Calculated properties

With Boltzmann equation in the hybrid HSE06, we obtain for MgHg<sub>2</sub>O<sub>3</sub> (Cmc2<sub>1</sub>, #36) (temperature: 300) an average lattice thermal conductivity at 300 K from the Boltzmann transport equation (HSE06) of 0.897 W/m-K, a lattice contribution to the thermal conductivity at 300 K, minimized over direction (Boltzmann equation, HSE06 hybrid functional) of 0.74 W/m-K, a max/min LTC anisotropy at 300 K (DFT-HSE06 + BTE) of 1.50, an average phonon linewidth-to-frequency ratio at 300 K from the Boltzmann transport equation with HSE06 of 7.02 % and a coherence fraction κ<sub>C</sub>/κ<sub>L</sub> at 300 K (HSE06, BTE) of 29.66 %. Calculations on TaCuRb2Te4 (Fddd) with DFT (r2SCAN) yield a ΔE<sub>f</sub> of -0.8 eV atom⁻¹. With hybrid DFT (HSE06), we obtain for Ca<sub>5</sub>Si<sub>2</sub>N<sub>6</sub> (C2/c, #15) a κ<sub>lat</sub> (a axis, 300 K, HSE06 BTE) of 2.66 W/m-K, a b-axis lattice thermal conductivity at 300 K (HSE06, phonon BTE) of 2.14 W/m-K, a κ<sub>L</sub>,c (300 K, BTE, HSE06) of 2.11 W/m-K, a κ-weighted median phonon MFP (HSE06, BTE, 300 K) of 3.3 nm, a directionally averaged lattice thermal conductivity κ<sub>L</sub> of the isotopically pure crystal at 300 K from the HSE06 phonon BTE of 2.31 W/m-K and a HSE06-BTE ratio of four-phonon to total scattering for heat-conducting modes at T = 300 K of 18.8 %. Calculations on Pd<sub>6</sub>Ag<sub>3</sub>Te (C2/m, #12) with DFT (r2SCAN) yield a bulk modulus of 143 GPa. Calculations on Fe<sub>5</sub>Ge (P-3m1, #164) with DFT (r2SCAN) yield a bulk modulus of 165 GPa. Calculations on cubic barium zirconate (Pm-3m, #221) (gap: HSE06, wavelength: 589, thickness: 500) with r²SCAN with independent particles and HSE06's gap, where absorption reaches 1 per μm (remark: by direct transitions alone, 0.31 eV above the indirect gap) yield a photon energy at which the absorption coefficient reaches 1 μm⁻¹ of 5.00 eV. With DFT (r2SCAN), we obtain for Mg<sub>2</sub>Cu<sub>3</sub>Si (P6<sub>3</sub>/mmc, #194) a mean atomic volume of 14 Å3/atom. With DFT (r2SCAN), we obtain for WReCoB<sub>2</sub> (Imm2, #44) a G of 206 GPa and a tensile modulus of 521 GPa. Calculations on Ni<sub>2</sub>AlP (P2<sub>1</sub>/c, #14) with DFT (r2SCAN) yield a G of 76 GPa and a tensile modulus of 198 GPa. With DFT (r2SCAN), we obtain for L21 AgAuZn<sub>2</sub> a mean atomic volume of 16 Å3/atom. Experimentally, it has a volume of 15.60 Å³/atom (diffraction). Calculations on SrPd<sub>2</sub>Ge<sub>2</sub> (I4/mmm, #139) with DFT (PBEsol) yield a ρ<sub>ph</sub>(300 K) along the most conductive axis of 23.40 uOhm cm, a ratio of the largest to the smallest principal resistivity of 1.46, an electron-phonon resistivity at 77 K in the Ziman approximation of 6.24 uOhm cm, a phonon-limited temperature coefficient of resistivity α (300 K) of 0.345 % per K, a Drude relaxation time at 300 K of 5.7 fs and a plasma frequency (PBEsol) of 5.38 eV. With rev-vdW-DF2, we obtain for NOF (P212121) a mean atomic volume of 15 Å3/atom. Calculations on the Sc<sub>4</sub>MgIn<sub>3</sub> (0 0 1) surface (I4/mmm, #139) with r²SCAN+rVV10 yield a surface energy per unit area of 1.6 J/m². Calculations on hcp Li (P63/mmc) with DFT (r2SCAN) yield an RMS Fermi velocity v<sub>F</sub>,rms of 8.78 10⁵ m/s, an intraband plasma frequency for a-axis polarisation of 6.63 eV, a plasma frequency for light polarized along b of 6.63 eV and an ω<sub>p</sub> (E ∥ c) of 6.68 eV. With r²SCAN+rVV10, we obtain for Cs<sub>3</sub>Bi<sub>7</sub>Se<sub>12</sub> (Cm, #8) a mean atomic volume of 33 Å3/atom. Measurements on it find a volume of 33.29 Å³/atom (293 K, diffraction). Calculations on BeCdGe<sub>2</sub>P<sub>4</sub> (I-4, #82) with hybrid DFT (HSE06) yield a lattice contribution to the thermal conductivity at 300 K, maximum over all directions (Boltzmann transport, HSE06) of 22.85 W/m-K. Calculations on Fe<sub>8</sub>Co<sub>2</sub>Ga (C2/m, #12) with DFT (r2SCAN) yield a G of 83 GPa and a tensile modulus of 216 GPa. Calculations on HoPt (Cmcm, #63) with DFT (r2SCAN) yield a ρ(300 K) of 14 uOhm cm. With r²SCAN+rVV10, we obtain for the La<sub>2</sub>SeS<sub>2</sub> (0001) surface (P-3m1, #164) a VBM depth below vacuum of 6.3 eV. Calculations on CaLa<sub>2</sub>PtO<sub>6</sub> (P2<sub>1</sub>/c, #14) with DFT (r2SCAN) yield a mean atomic volume of 14 Å3/atom. Calculations on brownmillerite dicalcium aluminate with Boltzmann equation in the hybrid HSE06 yield a coherence fraction κ<sub>C</sub>/κ<sub>L</sub> at 300 K (HSE06, BTE) of 17.11 %, a max/min LTC anisotropy at 300 K (DFT-HSE06 + BTE) of 1.34, a smallest principal value of the lattice thermal conductivity tensor at 300 K (HSE06) of 4.52 W/m-K, an average phonon linewidth-to-frequency ratio at 300 K from the Boltzmann transport equation with HSE06 of 3.67 % and an average lattice thermal conductivity at 300 K from the Boltzmann transport equation (HSE06) of 5.29 W/m-K. With phonons alone in r²SCAN, at 300 K, we obtain for Mg<sub>16</sub>CdAl<sub>12</sub> (I-43m, #217) an electronic mean free path ℓ at T = 300 K from r²SCAN, with any spin–orbit coupling correction included of 12.4 nm and a resistivity due to electron-phonon scattering at 300 K of 16.01 uOhm cm. With r²SCAN+U, we obtain for quadruple perovskite calcium copper titanate a mean atomic volume of 10 Å3/atom. When it is measured, the volume is 10.01 Å³/atom (diffraction). With r²SCAN, static, by perturbation theory, we obtain for Mg<sub>2</sub>ZnSe<sub>2</sub>S (Cmc2<sub>1</sub>, #36) a maximum co-polarised NLO coefficient d in the static limit of 4.27 pm/V and a static Kurtz–Perry effective NLO coefficient d<sub>KP</sub> of 2.36 pm/V. Calculations on PrSbTe (P4/nmm, #129) with DFT (PBEsol) yield a PBEsol energy gap between non-f states at the valency found in the Hubbard-I limit of 0.0 eV. Calculations on Li<sub>2</sub>GeSe<sub>3</sub> (Cmc2<sub>1</sub>, #36) with AMSET without the carriers' screening of phonons (r²SCAN's bands fitted to HSE06's, with spin-orbit coupling) yield a fraction of electron scattering due to polar phonons in the pure crystal at 600 K of 92 %, an AMSET peak σS² along the most favourable axis divided by σS² along the least favourable axis at equal n-type doping and 600 K of 2.5, an AMSET power factor at 600 K and optimal electron doping along the most favourable axis of 8.6 μW/(cm K²), an electrical conductivity at an electron concentration of 10¹⁹ cm⁻³ and 600 K (AMSET) of 12 S/cm and an AMSET-calculated mobility at 600 K for an electron concentration of 10¹⁹ cm⁻³ of 7 cm² V⁻¹ s⁻¹. With r²SCAN+rVV10, we obtain for Cd<sub>3</sub>TeSe<sub>2</sub> (Cc, #9) a mean atomic volume of 30 Å3/atom. Calculations on KPt2In5 (Immm) with DFT (r2SCAN) yield a mass per unit volume of 8.53 g/cc, a decomposition energy ΔE<sub>d</sub> (compound minus competing phases) of 53 meV/atom, an atomization energy per atom of 3.49 eV atom⁻¹ and a density of states at the Fermi level of 0.37 per eV per atom. With hybrid DFT (HSE06), we obtain for B3 beryllium telluride (temperature: 300) a κ<sub>L</sub>,c (300 K, BTE, HSE06) of 87.15 W/m-K. With DFT-LDA, we obtain for the BaCuSn<sub>2</sub> (1 5 0) surface (Cmcm, #63) a surface energy per unit area of 0.8 J/m². Calculations on Mn<sub>2</sub>GeO<sub>6</sub> (P-31m, #162) with Boltzmann equation in the hybrid HSE06 yield a coherence fraction κ<sub>C</sub>/κ<sub>L</sub> at 300 K (HSE06, BTE) of 1.00 % and a mean fractional phonon linewidth ⟨Γ/ω⟩ at T = 300 K from HSE06 of 0.8 %. With DFT (r2SCAN), we obtain for Pt5CdP (P4/mmm) a width of the spectral range with hyperbolic behavior of 0.00 eV, a C* of 2, a CIELAB L* of 83, a CIE a* of -1, a b* value of 1 and a lowest plasma energy ħω_p over all polarisations of 4.29 eV.